fluorite HfO$_{2}$
functional: MS2
computed E$_{gap}$: 4.00 eV
measured: HfO2 (phase not stated): band gap 5.5 eV (bulk)

Cd5S2Se2Te [I-4m2]
functional: HSE03
computed smallest valence-to-conduction band gap at the same k-point: 1.174 eV

LiNbSe3 [P4mm]
functional: MACE-MPA-0 (machine-learned potential)
remark: without LO-TO splitting
highest optical phonon frequency at Γ: 364 1/cm

PtSrZn [Ima2, #46]
functional: PBE
atomic volume: 22.7 A^3/atom

HfO$_{4}$Sn [Pmc2$_{1}$, #26]
functional: LDA
computed smallest valence-to-conduction band gap at the same k-point: 2.624 eV

ordered PtNiGe$_{0.25}$Si$_{1.75}$ [Pm, #6]
functional: PBE
electronic DOS in a window of about ±0.4 eV centered on the Fermi energy: 0.322 states/eV per atom

ordered PbZr$_{0.5}$Ti$_{0.5}$O$_{3}$ [P4/mmm, #123]
functional: r2SCAN
formation energy: -2.62 eV per atom

cubic CTi
functional: PBE
electronic DOS in a window of about ±0.2 eV centered on the Fermi energy: 0.151 states/eV per atom
mean Fermi velocity ⟨v$_{F}$⟩: 5.676 10⁵ m/s

NiPtSi$_{2}$ [Pmc2$_{1}$, #26], biaxially strained by -3% in the (100) plane
functional: PBE
electronic DOS in a window of about ±0.2 eV centered on the Fermi energy: 0.235 states/eV per atom
ΔE vs. the undeformed cell: 18.89 meV atom⁻¹
direction-averaged in-plane stress σ$_{ip}$ (positive for tension): -7.678 GPa

LaO$_{4}$Ta [P2/c, #13]
functional: SevenNet-0 (machine-learned potential)
atomic volume: 14.1 A^3/atom
measured: LaO4Ta (Cmc21): volume 13.70 Å³/atom (diffraction)

CrO$_{6}$RbV [Imma, #74], P = 2 GPa
functional: r2SCAN+rVV10
atomic volume: 12.6 A^3/atom

IrNi [Imma, #74]
functional: PBE
mass density: 16.15 g/cm³
avg. NN distance r$_{NN}$: 2.600 Å
lattice constant a: 5.292 Å
unit-cell parameter b: 7.498 Å
length of lattice vector c: 5.200 Å